formula, space group, functional, volume [Å^3/atom], experiment
LiPtAl2, "Fm-3m, no. 225", DFT (LDA), 13.5, volume = 13.44 Å³/atom (diffraction)